Simulation summary

Sn₃MgO₄ (P4mm) by PBE+D3(BJ) → V/N 17.3 Å^3/atom
h-BN (P63/mmc), -0.8% uniaxial strain along [1-100] by rev-vdW-DF2 → V/N 8.9 Å^3/atom; vs observed: unstrained BN (P63/mmc): volume 9.04 Å³/atom (diffraction)
BiP₃Se₂Te₄ (Imm2), under 2 GPa by r2SCAN → V/N 24.7 Å^3/atom
Co₇Mn (P4/mmm) by PET-OMat-S (machine-learned potential) → V/N 11.0 Å^3/atom
bcc iron (Im3̄m), ε_[110] = +2.25%, uniaxial by PET-OMat-S (machine-learned potential) → V/N 11.5 Å^3/atom; vs observed: unstrained Fe (Im-3m): volume 11.70 Å³/atom (8 K, diffraction)
Zn₂CdMgO₄ (P3m1), ε_[11̄00] = -1%, uniaxial by CHGNet 0.3.0 (machine-learned potential) → V/N 13.5 Å^3/atom
ZrOHCl (Pmm2), +1.6% biaxial strain in the (001) plane by PBE → V/N 14.7 Å^3/atom
Hf2N2O (I4/mmm), at 4.5 GPa by PBEsol → V/N 16.7 Å^3/atom
Sb₂SSeI₂ (P2₁/m), ε_[001] = -0.8%, uniaxial by PBE+D3(BJ) → V/N 29.7 Å^3/atom
MgZnGa4O8 (F-43m) by r2SCAN → V/N 10.4 Å^3/atom
Mn3FeP4 (Pm), +0.75% biaxial strain in the (010) plane by MACE-MPA-0 (machine-learned potential) → V/N 11.4 Å^3/atom
SnSi4Ge5 (I-4), +1% uniaxial strain along [100] by PBEsol → V/N 22.7 Å^3/atom
GaBP₂ (R3m) by r2SCAN → V/N 15.8 Å^3/atom
Cd₅Li₂ (P4/mbm) by AM05 → V/N 19.1 Å^3/atom
layered perovskite distrontium ruthenate (I4/mmm), +0.8% isotropic strain within the (001) plane by PBE → V/N 14.0 Å^3/atom; vs observed: unstrained Sr2RuO4 (I4/mmm): volume 13.63 Å³/atom (295 K, diffraction)
zinc-blende zirconium carbide (F4̄3m) by PBEsol → V/N 16.1 Å^3/atom; vs observed: ZrC (Fm-3m): volume 12.98 Å³/atom (298 K, diffraction)
TiVCN (R3m), ε_[11̄00] = +2%, uniaxial by PBEsol → V/N 9.2 Å^3/atom
NbTaLi₂O₆ (R3̄), +1.2% isotropic strain within the (0001) plane by PBEsol → V/N 10.7 Å^3/atom
α-quartz silica, -2% isotropic strain within the (0001) plane by BKS (force field) → V/N 12.3 Å^3/atom; vs observed: unstrained SiO2 (P3121): volume 12.56 Å³/atom (diffraction)
fluorite cadmium fluoride by PBEsol → V/N 13.1 Å^3/atom; vs observed: volume 13.03 Å³/atom (diffraction)
MoTaS₃Se (P3m1) by LDA → V/N 18.2 Å^3/atom
Sn₃Si (P3m1) by SevenNet-0 (machine-learned potential) → V/N 31.8 Å^3/atom
Pb₂AsTaO₆ (Amm2), ε_[001] = -1%, uniaxial by PBEsol → V/N 14.5 Å^3/atom
Zr5CN4 (C2/m), +0.8% biaxial strain in the (100) plane by r2SCAN → V/N 12.4 Å^3/atom
TiZrBr₃Cl₃ (P31m), +0.5% isotropic strain within the (0001) plane by PBE+D3(BJ) → V/N 27.6 Å^3/atom
SnTi₂Ca₃O₉ (P4/mmm) by PBEsol → V/N 11.9 Å^3/atom
LaCd₄Ba (F4̄3m), ε_[001] = +0.75%, uniaxial by PET-OMAD-S (machine-learned potential) → V/N 26.8 Å^3/atom
antifluorite potassium hexachlorostannate by PBEsol → V/N 27.1 Å^3/atom; vs observed: volume 27.64 Å³/atom (diffraction)
Ta₂NbSi₆ (C2/m) by PET-MAD-S 1.6 (machine-learned potential) → V/N 14.4 Å^3/atom
Be₃HgS₃Se (P3m1) by PET-OMat-S+D3(BJ) (machine-learned potential) → V/N 17.1 Å^3/atom
Ag₈S (Immm), Imm2 starting structure by PBEsol → V/N 18.4 Å^3/atom
Pb₄S₃Te (Cc), ordering with P1 symmetry, 42% of pairs unlike by PET-OMAD-S (machine-learned potential) → V/N 27.5 Å^3/atom